Compound	Symmetry	System	Theory	Remark	Result	lab value
CuFeSe2	R-3m	started as R-3m	r2SCAN	-	density of states within about 0.2 eV of the Fermi energy 0.538 states/eV per atom; mean Fermi speed 4.377 10⁵ m/s; spin polarisation near the Fermi level -17.12 %; max. atomic spin moment ms 3.061 Bohr magnetons	-
rhombohedral KNbO3	R3m	+1% uniaxial strain along [11-20], other dimensions held	PBE	-	static dielectric constant κ 25.5	unstrained KNbO3 (Amm2): static permittivity 1000 (component associated with r42)
PdIrRe6	P-6m2	-	PBEsol	-	density of states within about 0.2 eV of the Fermi energy 0.482 states/eV per atom	-
InCa	Pm-3m	-	PBE	-	second-order elastic constant C44 34.65 GPa; Poisson's ratio νH in the Hill approximation 0.269	-
Nb3TaN4	C2	-	PBEsol	doubtful	electron effective mass m* 0.49 m_0	-
cubic calcium fluoride	-	-	PBE	-	calculated Eg^dir 7.394 eV	smallest direct gap 12.1 eV (far-UV reflectance)
Ca2H3PO6	P-62m	uniaxially strained by +1.2% along [0001]	LDA	-	electron effective mass m* 0.47 m_0	-
SnGeSi2O8	Imm2	uniaxially strained by +1.5% along [010], zero transverse strain	PBEsol	-	directionally averaged hole effective mass (harmonic mean) 1.370 m_0; strain energy 2.700 meV atom⁻¹; uniaxial normal stress (compression negative) 6.429 GPa	-
orthorhombic tridymite (silica)	C2221	biaxially strained by +0.75% in the (001) plane	PBEsol	-	atomic volume 15.6 Å3/atom	unstrained SiO2 (C2221): volume 15.08 Å³/atom (diffraction)
hcp gold	P63/mmc	shear strain of +1.8% between the [1-100] and [0001] directions	PBEsol	-	density of states within about 0.2 eV of the Fermi energy 0.314 states/eV per atom; mean Fermi speed 12.60 10⁵ m/s	-
Zr4GeSb7	Pm	biaxially strained by +0.8% in the (001) plane	r2SCAN	-	atomic volume 23.8 Å3/atom	-
PdNiMn2	Pmmm	in the Mn2PtPd lattice	PBE	-	density of states within about 0.4 eV of the Fermi energy 0.635 states/eV per atom; max. atomic spin moment ms 3.690 Bohr magnetons	-
Fe4TaSc	P63mc	-	PBE	-	formation energy per atom -0.23 eV per atom	-
Co2TiZrSb2	P-4m2	-	PET-OMat-S+D3(BJ) (machine-learned potential)	-	formation energy per atom -0.74 eV per atom	-
Sn3S2Se4	R3	at a pressure of 0.5 GPa	HSE06@PBE	-	calculated band gap Eg 1.17 eV	-
CrB-type YGe	-	-	PBE	-	atomic volume 22.9 Å3/atom	-
SnSr2S4	Ama2	biaxially strained by +1.2% in the (010) plane	PBEsol	-	electron effective mass m* 0.39 m_0	-
B2 nitinol	-	at a pressure of 7.5 GPa	PBE	-	atomic volume 13.1 Å3/atom	TiNi (P21/m) at ambient pressure: volume 13.70 Å³/atom (diffraction)
1T-hafnium ditelluride	P-3m1	-	r2SCAN+D3(BJ)	-	lattice parameter along the a axis 3.967 Å; cell length c 6.756 Å; ρ 7.822 g/cc; avg. NN distance rNN 2.878 Å; shortest distance between hafnium and a neighbouring atom 2.878 Å	a = 3.95, c = 6.66 Å (hexagonal)
NiCo3Te4	P2/m	in the Co3PdTe4 lattice	LDA	-	density of states within about 0.2 eV of the Fermi energy 1.001 states/eV per atom; max. atomic spin moment ms 0.000 Bohr magnetons	-
β-silicon nitride	-	at a pressure of 15 GPa	r2SCAN	-	relative volume variation -5.190 %	-
antifluorite magnesium germanide	-	-	optB88-vdW	-	Hill shear modulus 44.12 GPa; Young's modulus E in the Hill approximation 102.7 GPa; second-order elastic constant C11 111.3 GPa; second-order elastic constant C12 20.81 GPa; second-order elastic constant C44 43.40 GPa	shear modulus 46.9 GPa (single crystal, isotropic average of measured single-crystal elastic constants), C11 118 GPa (single crystal, 298 K, adiabatic), C12 23 GPa (sound velocities), C44 46.5 GPa (sound velocities)
Al3PAs2	P3m1	-	LDA	-	directionally averaged hole effective mass (harmonic mean) 0.272 m_0	-
Nb8N5	Cmmm	-	optB86b-vdW	-	density of states within about 0.4 eV of the Fermi energy 0.541 states/eV per atom	-